Relaxed structures from a DFT study of interstitial Mn in BN (F-43m)

They can include metastable forms and reference structures, such as a clean host or a free molecule. Learned potentials proposed many of the starting structures, and made any amorphous part.

A periodic cell (B64MnN64, charge -1), relaxed in HSE06 with forces of up to 0.20 eV/Å left:
129
Lattice="-7.2194 0 7.2194 0 7.2194 7.2194 -7.2194 7.2194 0" pbc="T T T"
B -1.815 1.808 0.007
B -1.81 0.016 1.8
B -1.816 3.611 1.812
B -3.611 5.401 1.802
B -5.413 7.214 1.8
N -2.716 2.712 2.703
N -4.517 4.507 2.703
N -6.318 6.319 2.705
N -8.119 8.131 2.705
B -3.613 0.038 3.592
B -1.819 1.81 3.605
B -3.616 3.608 3.6
B -8.996 5.423 3.58
B -5.412 5.41 3.601
B -1.81 5.411 3.614
B -7.214 7.226 3.607
B -3.606 7.211 3.61
B -7.234 10.823 3.642
N -4.518 2.706 4.507
N -6.311 4.511 4.506
N -2.716 4.511 4.514
N -8.113 6.322 4.502
N -4.513 6.317 4.51
N -9.927 8.13 4.503
N -6.317 8.125 4.512
N -8.147 9.911 4.517
B -7.215 1.798 5.415
B -3.617 1.799 5.408
B -8.957 3.567 5.43
B -5.413 3.606 5.412
B -1.821 3.606 5.421
B -7.203 5.414 5.413
B -3.612 5.418 5.415
B -0.036 5.419 5.44
B -9.024 7.229 5.404
B -5.412 7.228 5.419
B -1.805 7.215 5.419
B -7.251 8.997 5.424
B -3.595 9.005 5.436
B -5.658 10.839 5.648
B -10.358 5.095 5.762
N -6.309 2.702 6.317
N -8.068 4.506 6.324
N -4.515 4.514 6.315
N -6.314 6.322 6.311
N -2.713 6.32 6.317
N -9.86 6.356 6.341
N -11.736 8.112 6.305
N -8.138 8.111 6.314
N -4.514 8.124 6.322
N -9.941 9.922 6.317
N -8.159 11.731 6.342
N -6.4 9.842 6.376
B -10.571 3.939 6.904
B -7.204 3.608 7.224
B -3.615 3.61 7.22
B -5.415 5.425 7.215
B -1.817 5.42 7.226
B -10.837 7.203 7.205
B -7.225 7.217 7.221
B -3.613 7.239 7.214
B -12.632 9.018 7.216
B -9.04 9.014 7.216
B -8.987 5.423 7.252
B -5.416 9.023 7.272
B -7.265 10.821 7.26
B -5.475 12.638 7.254
N -8.118 2.712 8.126
N -6.322 4.518 8.114
N -11.739 6.31 8.116
N -8.107 6.325 8.128
N -4.514 6.343 8.099
N -13.536 8.126 8.123
N -9.938 8.109 8.112
N -6.347 8.109 8.119
N -2.713 8.131 8.119
N -11.733 9.928 8.122
N -8.147 9.916 8.13
N -9.93 11.736 8.117
N -8.129 13.545 8.123
N -9.887 4.546 8.155
N -4.596 9.86 8.186
N -6.365 11.732 8.154
B -7.216 1.816 9.031
B -5.423 3.636 9.02
B -7.241 5.414 9.015
B -3.598 5.444 8.995
B -9.032 7.21 9.023
B -5.426 7.263 8.993
B -10.835 9.003 9.006
B -7.229 9.021 9.031
B -3.655 9.055 9
B -9.019 10.832 9.013
B -5.415 10.795 9.011
B -7.229 12.632 9.03
N -11.766 11.829 9.826
N -8.122 4.512 9.937
N -9.931 6.314 9.927
N -6.393 6.363 9.873
N -11.73 8.11 9.915
N -8.136 8.116 9.925
N -4.517 8.14 9.91
N -13.524 9.944 9.943
N -9.893 9.89 9.885
N -6.342 9.924 9.938
N -8.117 11.732 9.915
N -9.921 13.547 9.918
B -5.361 5.68 10.604
B -7.247 7.234 10.833
B -12.619 9.019 10.829
B -8.999 8.994 10.835
B -5.426 9.026 10.82
B -7.213 10.821 10.826
B -10.671 10.652 10.857
N -11.821 13.688 11.589
N -8.135 6.318 11.734
N -9.914 8.103 11.731
N -6.344 8.137 11.728
N -11.658 9.844 11.702
N -8.089 9.905 11.724
N -9.785 11.676 11.678
N -13.653 11.667 11.844
Mn -11.725 11.814 11.771
B -5.431 7.228 12.6
N -8.124 8.123 13.539
N -9.887 9.899 13.508
N -13.558 13.548 13.535
N -11.965 11.656 13.66
B -7.227 7.227 14.437

A periodic cell (B64MnN64, charge -2, net moment 1 μB), relaxed in HSE06 with forces of up to 0.16 eV/Å left:
129
Lattice="-7.2194 0 7.2194 0 7.2194 7.2194 -7.2194 7.2194 0" pbc="T T T"
B -0.126 0.125 0.125
B -5.662 5.612 0.211
B -1.837 0.015 1.84
B -3.62 1.828 1.795
B -7.257 5.42 1.836
B -3.627 5.426 1.799
B -5.425 7.242 1.823
N -2.708 2.725 2.706
N -4.517 4.518 2.706
N -6.329 6.326 2.721
N -8.128 8.142 2.72
B -3.567 0.01 3.568
B -5.413 1.815 3.596
B -1.793 1.828 3.621
B -3.608 3.62 3.609
B -5.418 5.419 3.608
B -1.798 5.425 3.628
B -7.225 7.229 3.615
N -4.507 2.717 4.506
N -6.316 4.511 4.509
N -2.707 4.517 4.516
N -8.119 6.317 4.509
N -4.51 6.317 4.51
N -9.904 8.143 4.504
N -6.312 8.12 4.507
N -8.113 9.936 4.516
B -5.26 0.055 5.271
B -7.207 1.796 5.418
B -5.411 3.607 5.412
B -7.22 5.413 5.412
B -3.607 5.418 5.419
B -9.024 7.221 5.411
B -5.411 7.223 5.412
B -1.822 7.242 5.426
B -10.813 9.036 5.415
B -7.212 9.033 5.412
B -9.021 10.831 5.427
B -0.227 5.607 5.671
N -6.313 2.708 6.313
N -8.116 4.508 6.31
N -4.51 4.511 6.315
N -9.917 6.306 6.309
N -6.313 6.315 6.313
N -2.723 6.325 6.329
N -11.706 8.144 6.298
N -8.116 8.118 6.312
N -4.507 8.12 6.312
N -9.921 9.926 6.313
N -6.299 9.916 6.299
N -8.194 11.709 6.365
B -9.035 1.829 7.217
B -5.415 1.798 7.209
B -7.219 3.61 7.22
B -9.027 5.414 7.217
B -5.411 5.413 7.221
B -10.862 7.194 7.197
B -7.216 7.219 7.218
B -3.614 7.229 7.226
B -9.02 9.016 7.216
B -5.412 9.033 7.213
B -10.823 10.82 7.218
B -7.21 10.84 7.21
B -9.054 12.638 7.259
N -8.128 2.728 8.127
N -9.932 4.525 8.115
N -6.31 4.508 8.116
N -8.116 6.313 8.115
N -4.51 6.317 8.119
N -9.923 8.105 8.108
N -6.312 8.118 8.115
N -2.721 8.142 8.127
N -11.722 9.913 8.104
N -8.114 9.911 8.114
N -4.517 9.937 8.112
N -9.933 11.722 8.126
N -11.76 6.356 8.169
N -13.553 8.175 8.158
N -6.362 11.714 8.188
N -8.213 13.568 8.213
B -7.217 1.828 9.035
B -9.027 3.633 9.028
B -7.215 5.414 9.028
B -9.019 7.212 9.021
B -5.41 7.221 9.025
B -10.818 9.005 9.007
B -7.214 9.015 9.023
B -12.617 10.809 9.011
B -9.013 10.815 9.015
B -5.425 10.834 9.021
B -10.812 12.626 9.015
N -8.117 4.524 9.929
N -9.924 6.314 9.923
N -6.309 6.306 9.915
N -11.723 8.113 9.918
N -8.107 8.104 9.924
N -4.505 8.143 9.903
N -13.529 9.898 9.892
N -9.9 9.899 9.9
N -6.313 9.926 9.92
N -11.676 11.706 9.869
N -8.126 11.722 9.932
N -9.914 13.543 9.914
B -5.381 5.37 10.752
B -10.821 7.215 10.822
B -12.615 9.002 10.801
B -9.005 9.005 10.82
B -14.399 10.822 10.819
B -10.794 10.797 10.796
B -7.215 10.82 10.824
B -9.014 12.626 10.814
B -7.195 7.193 10.864
N -13.36 11.521 11.526
N -11.599 13.568 11.594
N -9.919 8.113 11.723
N -6.297 8.142 11.709
N -11.666 9.827 11.665
N -8.104 9.912 11.722
N -9.869 11.706 11.676
N -8.171 6.354 11.758
B -12.541 10.707 12.546
B -10.8 9.001 12.616
B -9.008 10.811 12.619
B -10.756 12.585 12.608
Mn -12.848 12.735 12.836
N -11.532 11.519 13.356
N -9.893 9.899 13.529
N -8.161 8.176 13.554
N -13.888 13.596 13.88
B -10.819 10.821 14.399

A periodic cell (B64MnN64, charge -3), relaxed in HSE06 with forces of up to 0.13 eV/Å left:
129
Lattice="-7.2194 0 7.2194 0 7.2194 7.2194 -7.2194 7.2194 0" pbc="T T T"
B -0.062 0.056 0.045
B -3.575 3.556 0.042
B -5.607 5.575 0.142
B -3.618 1.82 1.796
B -3.622 5.422 1.802
B -9.037 7.216 1.821
B -5.417 7.236 1.819
N -2.706 2.715 2.708
N -4.516 4.516 2.708
N -6.325 6.322 2.719
N -8.121 8.127 2.712
B -3.574 0.028 3.557
B -3.607 3.615 3.607
B -5.418 5.418 3.608
B -7.224 7.224 3.615
B -9.019 9.029 3.621
N -4.509 2.719 4.504
N -6.318 4.513 4.511
N -2.708 4.514 4.512
N -8.122 6.315 4.514
N -4.512 6.318 4.512
N -9.902 8.141 4.507
N -6.316 8.122 4.511
N -8.134 9.913 4.512
B -5.256 0.124 5.241
B -5.412 3.607 5.412
B -7.223 5.413 5.417
B -3.604 5.416 5.416
B -9.03 7.211 5.421
B -5.413 7.227 5.415
B -10.811 9.038 5.413
B -7.219 9.03 5.418
B -9.019 10.821 5.422
B -5.352 10.77 5.418
B -7.276 12.657 5.502
B -10.704 5.244 5.563
N -6.314 2.709 6.313
N -8.112 4.506 6.318
N -4.511 4.513 6.316
N -9.884 6.3 6.342
N -6.317 6.318 6.315
N -2.709 6.318 6.32
N -8.122 8.12 6.318
N -4.509 8.122 6.315
N -11.702 8.165 6.297
N -9.922 9.932 6.316
N -6.314 9.908 6.32
N -8.156 11.701 6.337
B -9.014 1.798 7.215
B -5.408 1.8 7.209
B -7.216 3.607 7.222
B -9.014 5.413 7.235
B -5.414 5.416 7.225
B -10.869 7.18 7.182
B -7.225 7.224 7.222
B -3.608 7.224 7.224
B -9.028 9.019 7.221
B -5.415 9.031 7.221
B -10.825 10.824 7.222
B -7.206 10.835 7.213
B -9.029 12.631 7.238
N -8.118 2.71 8.123
N -9.912 4.51 8.145
N -6.316 4.513 8.118
N -8.119 6.319 8.122
N -4.513 6.321 8.119
N -9.932 8.115 8.114
N -6.322 8.125 8.115
N -2.709 8.125 8.123
N -13.541 8.152 8.141
N -11.728 9.924 8.114
N -8.125 9.919 8.121
N -4.512 9.913 8.139
N -9.932 11.727 8.123
N -11.752 6.346 8.168
N -6.35 11.715 8.172
N -8.177 13.549 8.177
B -9.024 3.621 9.029
B -7.232 5.421 9.025
B -9.03 7.221 9.02
B -5.42 7.235 9.023
B -14.43 9.031 9.027
B -10.826 9.018 9.018
B -7.226 9.025 9.023
B -12.63 10.825 9.025
B -9.025 10.822 9.025
B -5.424 10.833 9.021
B -10.826 12.634 9.029
B -7.245 12.633 9.043
N -8.143 4.513 9.906
N -9.929 6.32 9.925
N -6.351 6.334 9.888
N -11.73 8.124 9.929
N -8.128 8.122 9.921
N -4.505 8.173 9.875
N -13.536 9.907 9.9
N -9.923 9.921 9.916
N -6.323 9.935 9.92
N -11.72 11.729 9.9
N -8.131 11.727 9.935
N -9.91 13.54 9.908
B -7.223 3.603 10.818
B -9.018 5.418 10.831
B -5.435 5.439 10.77
B -10.825 7.222 10.825
B -7.214 7.21 10.843
B -12.627 9.027 10.816
B -9.022 9.021 10.822
B -5.418 9.038 10.809
B -10.833 10.838 10.829
B -7.224 10.825 10.825
B -9.031 12.629 10.829
N -11.746 13.743 11.474
N -13.598 11.635 11.583
N -8.14 6.325 11.734
N -9.922 8.116 11.725
N -6.335 8.164 11.706
N -11.709 9.887 11.69
N -8.113 9.92 11.724
N -9.884 11.708 11.707
B -9.019 7.222 12.636
B -10.812 9.021 12.628
B -7.218 9.019 12.629
B -9.011 10.807 12.631
Mn -12.571 12.712 12.743
N -8.142 8.145 13.539
N -9.873 9.874 13.546
N -11.498 11.461 13.504
N -13.801 13.547 13.763

A periodic cell (B64MnN64, charge +3), relaxed in HSE06 with forces of up to 0.21 eV/Å left:
129
Lattice="-7.2194 0 7.2194 0 7.2194 7.2194 -7.2194 7.2194 0" pbc="T T T"
B -3.604 1.805 1.807
B -0.034 1.772 1.773
B -5.409 3.617 1.813
B -1.817 3.597 1.8
B -7.22 5.421 1.807
B -3.605 5.42 1.822
B -5.428 7.209 1.8
N -2.712 2.704 2.703
N -4.51 4.516 2.708
N -6.321 6.314 2.703
N -8.135 8.11 2.698
B -0.084 3.545 3.544
B -5.481 8.942 3.544
B -5.409 1.813 3.617
B -1.817 1.8 3.597
B -7.213 3.617 3.618
B -3.613 3.611 3.611
B -5.415 5.413 3.611
B -1.818 5.414 3.615
B -8.996 5.451 3.613
B -10.794 7.249 3.612
B -7.226 7.209 3.597
B -3.612 7.208 3.615
N -4.509 2.709 4.515
N -6.316 4.516 4.515
N -2.708 4.512 4.511
N -8.107 6.339 4.523
N -4.513 6.318 4.511
N -9.906 8.138 4.522
N -6.332 8.108 4.501
N -8.138 9.913 4.501
B -5.659 10.586 5.298
B -7.22 1.806 5.423
B -3.605 1.822 5.421
B -5.415 3.611 5.413
B -1.817 3.615 5.414
B -7.203 5.42 5.421
B -3.612 5.414 5.414
B -0.041 5.438 5.438
B -5.411 7.208 5.414
B -1.81 7.216 5.423
B -8.969 7.276 5.424
B -7.252 8.994 5.398
B -3.588 8.986 5.439
B -8.996 3.612 5.452
B -12.632 7.248 5.452
B -10.611 5.621 5.627
N -6.32 2.705 6.313
N -8.106 4.524 6.338
N -4.513 4.513 6.316
N -6.31 6.324 6.322
N -2.71 6.316 6.315
N -11.721 8.139 6.337
N -8.099 8.146 6.332
N -4.513 8.122 6.315
N -9.922 9.935 6.322
N -6.339 9.906 6.337
N -8.123 11.733 6.315
N -9.808 6.439 6.435
B -5.429 1.799 7.21
B -10.794 3.611 7.249
B -7.226 3.597 7.21
B -3.612 3.615 7.209
B -5.412 5.413 7.208
B -1.809 5.422 7.218
B -12.632 5.45 7.249
B -7.195 7.23 7.23
B -3.604 7.217 7.218
B -0.012 7.218 7.219
B -9.015 9.05 7.23
B -5.394 9.014 7.238
B -1.807 9.013 7.22
B -7.231 10.851 7.238
B -8.969 5.423 7.276
B -10.822 7.276 7.276
N -8.135 2.699 8.109
N -9.906 4.523 8.137
N -6.331 4.503 8.106
N -11.721 6.339 8.137
N -8.1 6.333 8.144
N -4.513 6.316 8.12
N -13.546 8.11 8.109
N -9.912 8.146 8.144
N -6.301 8.132 8.13
N -2.713 8.118 8.117
N -11.742 9.914 8.106
N -8.114 9.944 8.13
N -4.508 9.936 8.119
N -9.929 11.733 8.121
N -6.309 11.737 8.118
N -8.127 13.532 8.117
B -5.481 3.544 8.943
B -7.252 5.399 8.993
B -3.589 5.437 8.987
B -9.015 7.231 9.05
B -5.395 7.237 9.014
B -1.808 7.217 9.015
B -10.846 8.994 8.994
B -7.207 9.038 9.038
B -9.008 10.851 9.014
N -11.774 11.691 9.847
N -8.138 4.504 9.911
N -9.922 6.324 9.933
N -6.341 6.337 9.903
N -11.741 8.108 9.912
N -8.114 8.132 9.942
N -4.509 8.12 9.935
N -13.572 9.893 9.891
N -9.91 9.906 9.904
N -6.312 9.934 9.932
N -8.125 11.736 9.935
N -9.935 13.529 9.932
B -5.658 5.3 10.586
B -10.943 10.591 10.59
B -7.232 7.238 10.851
B -9.008 9.014 10.852
N -8.123 6.317 11.731
N -9.929 8.123 11.732
N -6.309 8.12 11.736
N -11.777 9.849 11.688
N -8.125 9.936 11.736
N -13.617 11.688 11.687
Mn -11.664 11.805 11.803
N -11.616 13.634 11.849
N -9.829 11.851 11.852
N -8.127 8.118 13.53
N -9.934 9.933 13.529
N -13.531 13.529 13.529
N -11.615 11.847 13.633

A periodic cell (B64MnN64, charge +3, net moment 2 μB), relaxed in HSE06 with forces of up to 0.28 eV/Å left:
129
Lattice="-7.2194 0 7.2194 0 7.2194 7.2194 -7.2194 7.2194 0" pbc="T T T"
B -3.593 3.59 0.028
B -5.444 5.434 0.035
B -3.605 1.801 1.81
B -0.022 1.782 1.783
B -5.415 3.611 1.82
B -1.823 3.594 1.795
B -7.22 5.423 1.81
B -3.614 5.413 1.814
B -5.426 7.213 1.803
N -2.711 2.703 2.704
N -4.513 4.512 2.707
N -6.319 6.319 2.705
N -8.127 8.118 2.699
B -3.564 0.046 3.603
B -5.41 1.809 3.619
B -1.807 1.808 3.6
B -0.073 3.549 3.563
B -7.211 3.613 3.617
B -3.613 3.609 3.611
B -8.984 5.45 3.586
B -5.415 5.414 3.611
B -1.823 5.412 3.612
B -7.215 7.22 3.599
B -3.614 7.21 3.614
B -5.451 8.984 3.576
N -4.509 2.707 4.514
N -6.316 4.514 4.513
N -2.71 4.511 4.512
N -8.108 6.334 4.512
N -4.513 6.318 4.512
N -9.899 8.146 4.516
N -6.319 8.123 4.507
N -8.13 9.919 4.508
B -7.217 1.802 5.423
B -3.603 1.824 5.42
B -8.997 3.599 5.445
B -5.414 3.609 5.413
B -1.815 3.615 5.415
B -7.206 5.417 5.414
B -3.612 5.415 5.414
B -0.048 5.449 5.439
B -5.411 7.214 5.412
B -1.811 7.219 5.425
B -8.965 7.276 5.417
B -7.236 9.005 5.408
B -3.581 8.995 5.439
B -10.576 5.665 5.518
B -12.629 7.258 5.459
B -5.529 10.698 5.564
N -6.32 2.703 6.312
N -8.115 4.515 6.323
N -4.513 4.512 6.315
N -6.312 6.32 6.317
N -2.709 6.318 6.317
N -11.724 8.142 6.34
N -8.102 8.139 6.326
N -4.51 8.123 6.318
N -9.922 9.935 6.321
N -8.126 11.736 6.322
N -9.823 6.4 6.419
N -6.358 9.883 6.359
B -5.424 1.804 7.215
B -7.226 3.594 7.205
B -3.611 3.614 7.21
B -5.413 5.412 7.205
B -1.809 5.424 7.221
B -7.202 7.221 7.224
B -3.602 7.218 7.217
B -0.009 7.223 7.222
B -9.021 9.04 7.226
B -1.803 9.015 7.222
B -8.983 5.41 7.261
B -10.828 7.261 7.265
B -5.4 8.995 7.255
B -7.246 10.845 7.254
N -8.131 2.7 8.112
N -9.928 4.515 8.12
N -6.332 4.501 8.102
N -11.729 6.322 8.123
N -8.113 6.321 8.131
N -4.512 6.317 8.117
N -13.542 8.116 8.114
N -9.919 8.133 8.136
N -6.308 8.119 8.133
N -2.709 8.12 8.118
N -11.736 9.916 8.109
N -8.12 9.933 8.131
N -4.512 9.921 8.129
N -9.927 11.735 8.121
N -6.327 11.734 8.133
N -8.124 13.537 8.119
B -5.468 3.546 8.95
B -7.269 5.393 8.977
B -3.589 5.442 8.984
B -9.023 7.221 9.042
B -5.396 7.234 9.011
B -1.801 7.224 9.012
B -10.84 8.995 8.999
B -7.209 9.03 9.039
B -9.001 10.846 9.009
N -11.76 11.693 9.84
N -8.143 4.5 9.911
N -9.928 6.318 9.928
N -6.356 6.343 9.887
N -11.737 8.118 9.92
N -8.115 8.122 9.937
N -4.508 8.115 9.935
N -13.557 9.907 9.907
N -9.889 9.889 9.89
N -6.314 9.927 9.935
N -8.12 11.737 9.929
N -9.929 13.537 9.925
B -5.738 5.268 10.529
B -10.794 10.652 10.665
B -8.998 9.002 10.848
B -7.238 7.236 10.851
N -8.132 6.321 11.732
N -9.926 8.121 11.733
N -6.308 8.114 11.735
N -11.731 9.895 11.714
N -8.122 9.928 11.734
N -13.631 11.716 11.705
Mn -11.745 11.877 11.734
N -9.86 11.794 11.769
N -11.578 13.662 11.869
N -8.125 8.12 13.535
N -9.93 9.93 13.533
N -13.536 13.534 13.531
N -11.773 11.712 13.601

A periodic cell (B64MnN64, charge +3, net moment 2 μB), relaxed in DD-RSH-CAM with forces of up to 0.24 eV/Å left:
129
Lattice="-7.2194 0 7.2194 0 7.2194 7.2194 -7.2194 7.2194 0" pbc="T T T"
B -0.017 0.01 0.009
B -1.808 1.8 0.009
B -3.596 3.593 0.035
B -5.45 5.44 0.039
B -1.806 0.012 1.798
B -3.61 1.807 1.816
B -0.03 1.786 1.788
B -5.42 3.616 1.825
B -1.828 3.599 1.803
B -7.227 5.427 1.816
B -3.62 5.419 1.82
B -5.433 7.218 1.808
N -2.717 2.709 2.71
N -4.519 4.518 2.713
N -6.325 6.323 2.71
N -8.132 8.123 2.706
B -3.572 0.048 3.611
B -5.416 1.814 3.623
B -1.813 1.813 3.606
B -7.218 3.618 3.622
B -3.619 3.615 3.616
B -0.076 3.556 3.57
B -5.421 5.419 3.616
B -1.828 5.417 3.618
B -8.992 5.455 3.596
B -7.222 7.224 3.606
B -3.62 7.215 3.619
B -5.462 8.985 3.579
N -4.516 2.712 4.519
N -6.322 4.519 4.518
N -2.715 4.517 4.516
N -8.113 6.339 4.519
N -4.519 6.323 4.516
N -6.325 8.128 4.513
N -9.906 8.15 4.522
N -8.135 9.925 4.514
B -7.224 1.808 5.428
B -3.61 1.828 5.425
B -5.42 3.615 5.417
B -1.821 3.621 5.42
B -7.211 5.423 5.42
B -3.618 5.42 5.418
B -0.051 5.454 5.446
B -5.416 7.218 5.418
B -1.817 7.224 5.43
B -8.974 7.278 5.424
B -7.246 9.007 5.415
B -3.586 8.999 5.446
B -9.002 3.607 5.453
B -10.591 5.666 5.541
B -12.635 7.261 5.463
B -5.546 10.69 5.559
N -6.325 2.708 6.316
N -8.119 4.522 6.33
N -4.519 4.517 6.319
N -6.318 6.325 6.322
N -2.715 6.322 6.32
N -11.73 8.146 6.344
N -8.111 8.142 6.33
N -4.517 8.129 6.322
N -9.928 9.939 6.326
N -8.13 11.739 6.325
N -9.832 6.405 6.425
N -6.368 9.884 6.366
B -5.431 1.807 7.218
B -7.233 3.599 7.21
B -3.617 3.619 7.213
B -5.418 5.417 7.209
B -1.813 5.43 7.223
B -7.21 7.226 7.229
B -3.607 7.225 7.221
B -9.027 9.043 7.231
B -8.99 5.418 7.267
B -10.833 7.265 7.27
B -5.408 9.002 7.26
B -7.251 10.847 7.258
N -8.137 2.706 8.117
N -9.932 4.519 8.126
N -6.338 4.505 8.107
N -11.737 6.327 8.129
N -8.119 6.325 8.137
N -4.518 6.323 8.121
N -13.549 8.121 8.12
N -9.927 8.137 8.14
N -6.315 8.124 8.138
N -2.716 8.125 8.123
N -11.744 9.92 8.112
N -8.127 9.938 8.135
N -4.518 9.926 8.134
N -9.932 11.74 8.124
N -6.331 11.738 8.136
N -8.13 13.542 8.124
B -5.477 3.549 8.95
B -7.276 5.397 8.981
B -3.589 5.452 8.983
B -9.03 7.225 9.047
B -5.401 7.241 9.013
B -10.848 8.996 8.999
B -7.217 9.035 9.044
B -9.007 10.851 9.011
N -11.766 11.702 9.84
N -8.146 4.506 9.917
N -9.935 6.323 9.933
N -6.364 6.349 9.889
N -11.743 8.123 9.925
N -8.122 8.127 9.942
N -4.515 8.121 9.939
N -13.564 9.912 9.911
N -9.897 9.892 9.891
N -6.321 9.932 9.938
N -8.128 11.74 9.934
N -9.933 13.543 9.93
B -5.731 5.291 10.528
B -10.816 10.641 10.64
B -7.245 7.242 10.857
B -9.005 9.007 10.852
N -8.136 6.325 11.736
N -9.933 8.127 11.736
N -6.314 8.119 11.74
N -11.744 9.901 11.722
N -8.13 9.935 11.739
N -13.625 11.722 11.712
Mn -11.736 11.864 11.732
N -9.863 11.807 11.787
N -11.596 13.657 11.865
N -8.132 8.125 13.538
N -9.935 9.935 13.539
N -13.542 13.541 13.539
N -11.768 11.722 13.602

A periodic cell (B64MnN64, charge +2, net moment 1 μB), relaxed in DD-RSH-CAM with forces of up to 0.17 eV/Å left:
129
Lattice="-7.2194 0 7.2194 0 7.2194 7.2194 -7.2194 7.2194 0" pbc="T T T"
B -0.006 0.003 0.005
B -1.803 1.8 0.005
B -3.586 3.605 0.03
B -5.421 5.439 0.03
B -1.803 0.003 1.801
B -3.604 1.807 1.808
B -0.015 1.792 1.793
B -5.412 3.614 1.812
B -1.811 3.603 1.804
B -7.219 5.421 1.808
B -3.609 5.417 1.815
B -5.422 7.215 1.805
N -2.708 2.707 2.705
N -4.511 4.515 2.708
N -6.319 6.317 2.705
N -8.127 8.118 2.703
B -3.587 0.03 3.605
B -5.413 1.812 3.614
B -1.811 1.804 3.604
B -7.214 3.613 3.614
B -3.612 3.61 3.61
B -0.055 3.575 3.575
B -8.996 5.439 3.605
B -5.416 5.414 3.61
B -1.814 5.414 3.613
B -7.222 7.214 3.604
B -3.612 7.211 3.613
B -5.451 8.97 3.575
N -4.512 2.71 4.513
N -6.316 4.514 4.513
N -2.709 4.513 4.511
N -8.112 6.33 4.515
N -4.512 6.316 4.511
N -9.915 8.133 4.515
N -6.329 8.112 4.508
N -8.133 9.917 4.508
B -5.421 0.029 5.439
B -7.219 1.808 5.422
B -3.61 1.815 5.417
B -8.997 3.604 5.44
B -5.417 3.609 5.415
B -1.815 3.613 5.414
B -7.21 5.416 5.417
B -3.61 5.415 5.416
B -0.039 5.436 5.436
B -5.413 7.21 5.413
B -1.807 7.219 5.423
B -8.988 7.257 5.419
B -7.248 8.998 5.409
B -3.59 8.986 5.436
B -5.588 10.657 5.444
B -10.665 5.579 5.587
N -6.319 2.706 6.316
N -8.112 4.516 6.329
N -4.513 4.513 6.314
N -6.313 6.319 6.317
N -2.707 6.319 6.317
N -11.729 8.133 6.329
N -8.114 8.131 6.322
N -4.512 8.117 6.322
N -9.926 9.932 6.317
N -8.128 11.734 6.322
N -9.851 6.394 6.391
N -6.357 9.888 6.354
B -5.422 1.804 7.216
B -7.222 3.604 7.215
B -3.612 3.613 7.211
B -5.413 5.413 7.211
B -1.807 5.422 7.22
B -7.207 7.221 7.222
B -3.604 7.218 7.22
B -9.024 9.038 7.221
B -5.402 9.006 7.244
B -7.239 10.843 7.244
B -8.988 5.418 7.258
B -10.828 7.257 7.258
N -8.126 2.704 8.117
N -9.914 4.516 8.132
N -6.328 4.509 8.111
N -11.729 6.331 8.132
N -8.114 6.324 8.129
N -4.513 6.323 8.116
N -13.541 8.119 8.117
N -9.921 8.132 8.129
N -6.311 8.126 8.123
N -2.708 8.121 8.12
N -11.736 9.917 8.111
N -8.119 9.934 8.124
N -4.51 9.927 8.124
N -9.922 11.733 8.116
N -6.318 11.735 8.123
N -8.124 13.537 8.12
B -5.45 3.576 8.972
B -7.248 5.408 8.998
B -3.591 5.435 8.987
B -9.024 7.221 9.038
B -5.403 7.244 9.006
B -10.837 8.998 8.998
B -7.212 9.033 9.033
B -9.001 10.842 9.006
N -11.748 11.717 9.827
N -8.133 4.509 9.915
N -9.926 6.319 9.93
N -6.357 6.356 9.886
N -11.736 8.112 9.915
N -8.12 8.126 9.932
N -4.511 8.125 9.926
N -13.548 9.916 9.914
N -9.89 9.889 9.887
N -6.315 9.93 9.928
N -8.12 11.734 9.925
N -9.93 13.534 9.928
B -5.583 5.453 10.662
B -10.791 10.663 10.664
B -7.24 7.244 10.843
B -9.001 9.005 10.843
N -8.128 6.324 11.733
N -9.922 8.117 11.732
N -6.319 8.125 11.734
N -11.749 9.827 11.715
N -8.12 9.927 11.733
N -13.637 11.716 11.714
Mn -11.724 11.741 11.743
N -9.845 11.779 11.78
N -11.685 13.619 11.779
N -8.124 8.121 13.535
N -9.93 9.929 13.533
N -13.535 13.535 13.533
N -11.68 11.784 13.62
